Computed values

La2Sb in P4/nmm, (001) surface, 9.0 Å film | r²SCAN | density of states N(E) averaged over approximately E_F ± 0.2 eV 1.440 states/eV per atom
Rh2ThB2C in I4/mmm, No. 139 | r²SCAN | mean atomic volume 12.7 Å³/atom
CoPtO2 delafossite, Cd-on-Co substitution (Cd_Co), 1 in 7 | HSE06 (remark: doubtful: it includes the strain energy of another functional's geometry) | substitution energy 3.47 eV
MoSi2-type Ti2Pd in I4/mmm, (101) surface, 8.8 Å film | r²SCAN | mean NN distance 2.667 Å | slab thickness between the outermost nuclei 7.593 Å | shortest interatomic contact 2.651 Å
InBiSe3 in Pnma, No. 62 | HSE06 | calculated bandgap energy 1.90 eV [measured: InBiSe3 (alloy, R-3m): band gap 0.85 eV (film, optical)]
Th3N4 in R-3m, No. 166, Y-on-Th substitution (Y_Th) (4-fold site), 1 in 21 | r2SCAN+SOC | calculated widest gap in the density of states around E_F 1.743 eV | calculated E_gap (HOMO-LUMO) 0.000 eV [measured: undoped Th3N4 (R-3m): band gap 1.7 eV]
CrHf4N3 in P63/mmc, No. 194 | PBEsol | density of states N(E) averaged over approximately E_F ± 0.4 eV 0.496 states/eV per atom | spin polarization ratio near the Fermi energy 5.36 % | largest local spin magnetic moment μ_spin 2.386 μB
AgZr2Sc2 in I4/mmm, No. 139 | HSE06 | density of states N(E) averaged over approximately E_F ± 0.4 eV 1.026 states/eV per atom
SrZrO3 in C2/c, (001) surface, 11.1 Å film | PBEsol | specific surface energy 1.00 J/m²
ZnCu3Ca2 in Fmmm, No. 69, La-on-Ca substitution (La_Ca) (next to 10 Cu and 2 Zn), 1 in 12 | r²SCAN | lattice constant a 7.884 Å | unit cell dimension b 8.412 Å | c-axis length 14.58 Å | average nearest-neighbor distance at the 12-coordinate dopant site 3.141 Å | relative variation of the volume per atom 0.834 %
ordered VSe0.75S1.25 in Cm, No. 8 | LDA (remark: doubtful: it includes the strain energy of another functional's geometry) | mixing energy relative to VSe2 and VS2 in the P-3m1 structure -1.370 meV atom⁻¹
Ti5NbC6 in P2/m, No. 10, neutral vacancy on the C sublattice (V_C) (site 1 of 4), 24-atom cell, from the pure elements | LDA (remark: doubtful: it includes the strain energy of another functional's geometry) | E_form 1.16 eV
Ti3WGe4Si4 in P2, Ta substituting for Ti (next to 6 Ge, 4 Si, 2 Ti and 2 W), 1 in 6 | PBEsol | substitution energy 0.75 eV
stannite Cu2HgSnSe4 in I-42m, Zn substituting for Cu, 1 in 8 | LDA (remark: doubtful: it includes the strain energy of another functional's geometry) | substitution energy -0.30 eV
Sn3HgSbP in P21/m, No. 11, (010) slab, 6.0 Å film | PBEsol | specific surface energy 0.40 J/m²
Y3Zr2N4 in P-3m1, neutral Zr-on-Y antisite (6-fold site), 36-atom cell, from the pure elements | r²SCAN | E_form 0.34 eV